| Crystal | Symmetry | Theory | Remark | Volume [Å3/atom] | experiment |
|---|---|---|---|---|---|
| Mg3 Rh2 Y3 Zn1 | P6̄2m | r2SCAN+D3(BJ) | - | 20.7 | - |
| Cu12 W2 Zn1 | C2/m | PET-OMat-S (machine-learned potential) | - | 12.8 | - |
| ordered ZnSe₀.₁₂₅Te₀.₈₇₅ | Pmm2 | SevenNet-0 (machine-learned potential) | - | 28.8 | - |
| As1 Au1 Te1 | P1̄ | DFT (PBEsol) | - | 24.1 | - |
| Co2 Mo3 Ni1 Si3 | P3m1 | DFT (r2SCAN) | - | 14.1 | - |
| CaSnSe2 | P4/mmm | PBEsol+D3(BJ) | - | 25.4 | - |
| Ag2 K10 O4 Pd1 Pt1 | I4/mmm | DFT (r2SCAN) | - | 29.0 | - |
| Al2 Ca1 Zn2 | P4/nmm | r2SCAN+D3(BJ) | - | 18.8 | - |
| HfAg7Au | Imm2 | MACE-MPA-0 (machine-learned potential) | - | 18.3 | - |
| Co6 Pd1 | I4/mmm | MEAM (force field) | - | 11.6 | - |
| ordered Mg₂Sn₀.₅Ge₀.₅O₄ | F4̄3m | r2SCAN+D3(BJ) | - | 10.5 | - |
| Ca6 Co1 Mn2 Ni1 O12 | R32 | DFT (r2SCAN) | not the ground state | 11.5 | - |
| Cd1 Pb1 S4 Sn2 | P4/mmm | BLYP | - | 26.7 | - |
| As1 Hg1 Mg1 | P1̄ | MACE-MPA-0 (machine-learned potential) | - | 26.9 | - |
| Mg2 Rh3 Si1 | Cmmm | r2SCAN+SOC | - | 13.8 | - |
| Co1 Mg1 N1 Ni2 | P4/mmm | DFT (r2SCAN) | - | 10.8 | - |
| TaWN | P4/nmm | DFT (r2SCAN) | - | 12.4 | - |
| Cu4 In1 Pd7 | P1̄ | DFT (r2SCAN) | - | 14.3 | - |
| Br1 F2 K3 | Immm | DFT (PBEsol) | - | 24.8 | - |
| ordered NbTe₀.₅Se₂.₅ | Pm | r2SCAN+D3(BJ) | - | 22.2 | - |
| Ca2 In1 Zn3 | Cm | MACE-MPA-0 (machine-learned potential) | - | 22.9 | - |
| V6Mo | P-1 | PET-OMat-S (machine-learned potential) | - | 13.8 | - |
| Au2 Se4 Sn1 Sr1 | I222 | DFT (r2SCAN) | - | 28.8 | - |
| Fe3 Ni3 Pt1 | I4mm | EAM (force field) | - | 11.5 | - |
| shandite-type Pd₃Tl₂S₂ | - | DFT (PBEsol) | - | 19.4 | - |
| Co2 Ni1 | I4₁/amd | DFT (PBEsol) | - | 10.4 | - |
| Mo1 O3 | Cc | N12 | doubtful | 14.0 | Mo1 O3 (Pnma): volume 12.69 Å³/atom (diffraction) |
| Ag1 Ba2 Sn2 | C2/m | DFT (PBEsol) | - | 32.3 | - |
| Ni4 Pt1 Sc1 | Cmmm | DFT (r2SCAN) | - | 13.4 | - |
| Cu3Ge | I4/mmm | PET-MAD-S 1.6 (machine-learned potential) | - | 12.4 | - |
| As1 S5 Sc3 Y3 | Cm | DFT (PBEsol) | - | 19.3 | - |
| Fr4 Hf1 Te4 | I4̄2m | PET-MAD-S 1.6+D3(BJ) (machine-learned potential) | - | 51.2 | - |